Within r2SCAN, La5Si3 (space group P6_3/mcm, hexagonal) is found to have a ΔH_f of -0.65 eV atom⁻¹.
Within r2SCAN, Ag2ZrTeO6 (space group R-3, rhombohedral) is found to have a ΔH_f of -1.60 eV atom⁻¹.
Within r2SCAN+U, NiV11O18 (space group P1, triclinic) is found to have a ΔH_f of -2.42 eV atom⁻¹.
orthorhombic copper metagermanate was studied in r2SCAN+U+rVV10, where its ΔH_f equals -1.45 eV atom⁻¹.
Within r2SCAN, Ac2IrBr (space group R-3m, rhombohedral) is found to have a ΔH_f of -1.38 eV atom⁻¹.
Within r2SCAN+U, SrV4O8 (space group C2/m, monoclinic) is found to have a ΔH_f of -2.61 eV atom⁻¹.
Ti4SiC3 MAX phase was studied in r2SCAN, where its ΔH_f equals -0.94 eV atom⁻¹.
In the lab, BP (F-43m) shows a formation enthalpy of -27.6 kcal/mol (cubic, 298 K). Within HSE06, zinc-blende BP (space group F-43m) is found to have a ΔH_f of -0.49 eV atom⁻¹.
MgTi4Co5 (space group R-3m, rhombohedral) (without spin polarization) was studied in r2SCAN, where its ΔH_f equals -0.20 eV atom⁻¹.
Within r2SCAN, Ba3PbCl8 (space group Pm, monoclinic) is found to have a ΔH_f of -2.55 eV atom⁻¹.
Within r2SCAN, ZrIrAl5 (space group P4/mmm, tetragonal) is found to have a ΔH_f of -0.69 eV atom⁻¹.
In experiments on LiBF4 (P3121), the formation enthalpy is -1839 kJ/mol, or -3.176 eV/atom (298 K, reaction calorimetry). Within r2SCAN, LiBF4 (space group P3121) is found to have a ΔH_f of -3.17 eV atom⁻¹.
Within r2SCAN, NaGeBO4 (space group I-4) is found to have a ΔH_f of -2.19 eV atom⁻¹.
Co3Ni (space group Pm-3m, cubic) was studied in r2SCAN+rVV10, where its ΔH_f equals -0.01 eV atom⁻¹.
CaYBiSe4 (space group P2/m, monoclinic) was studied in r2SCAN+rVV10, where its ΔH_f equals -1.58 eV atom⁻¹.
Fe6Ga2B (space group P-3m1) was studied in r2SCAN, where its ΔH_f equals -0.04 eV atom⁻¹.
C6H7O2N3 (space group P2_12_12_1, orthorhombic) was studied in r2SCAN+D4, where its ΔH_f equals -0.15 eV atom⁻¹.
Sc2NiSi (space group P2_1/m, monoclinic) was studied in r2SCAN, where its ΔH_f equals -0.70 eV atom⁻¹.
Cu3Mo2O9 (space group P-1, triclinic) was studied in r2SCAN, where its ΔH_f equals -1.52 eV atom⁻¹.
Within r2SCAN, Gd2CoAl4Sn2 (space group I4/mmm, tetragonal) is found to have a ΔH_f of -0.55 eV atom⁻¹.
Within r2SCAN+rVV10, Co3Ga2 (space group P4/mmm, tetragonal) is found to have a ΔH_f of -0.15 eV atom⁻¹.
cesium magnesium triiodide (space group P6_3/mmc, hexagonal) was studied in r2SCAN+rVV10, where its ΔH_f equals -1.48 eV atom⁻¹.
Within r2SCAN, Y6MnBi2 (space group P-62m, hexagonal) is found to have a ΔH_f of -0.58 eV atom⁻¹.
Ag2TeS3 (space group Cc, monoclinic) was studied in r2SCAN, where its ΔH_f equals -0.09 eV atom⁻¹.
Within r2SCAN, Y3InN2 (space group P6_3/mmc, hexagonal) is found to have a ΔH_f of -1.47 eV atom⁻¹.
Ti5Ga3 (space group P6_3/mcm, hexagonal) (without spin polarization) was studied in r2SCAN, where its ΔH_f equals -0.47 eV atom⁻¹.
In experiments on BaWO4 (I41/a), the formation enthalpy is -407.7 kcal/mol (298 K). scheelite-type barium tungsten oxide (space group I4_1/a, tetragonal) was studied in r2SCAN, where its ΔH_f equals -2.88 eV atom⁻¹.
Within r2SCAN, chromium diantimonide (space group Pnnm, orthorhombic) is found to have a ΔH_f of -0.08 eV atom⁻¹.
silver gallium germanium sulfide (space group I-4, tetragonal) (without spin polarization) was studied in r2SCAN, where its ΔH_f equals -0.54 eV atom⁻¹.
Within r2SCAN, Sr2AuIn5 (space group Cmcm, orthorhombic) is found to have a ΔH_f of -0.53 eV atom⁻¹.
Ba2P2TeO9 (space group P-1, triclinic) was studied in r2SCAN+rVV10, where its ΔH_f equals -2.66 eV atom⁻¹.
Sr4CuMn2O9 (space group P1, triclinic) was studied in r2SCAN+U+rVV10, where its ΔH_f equals -2.53 eV atom⁻¹.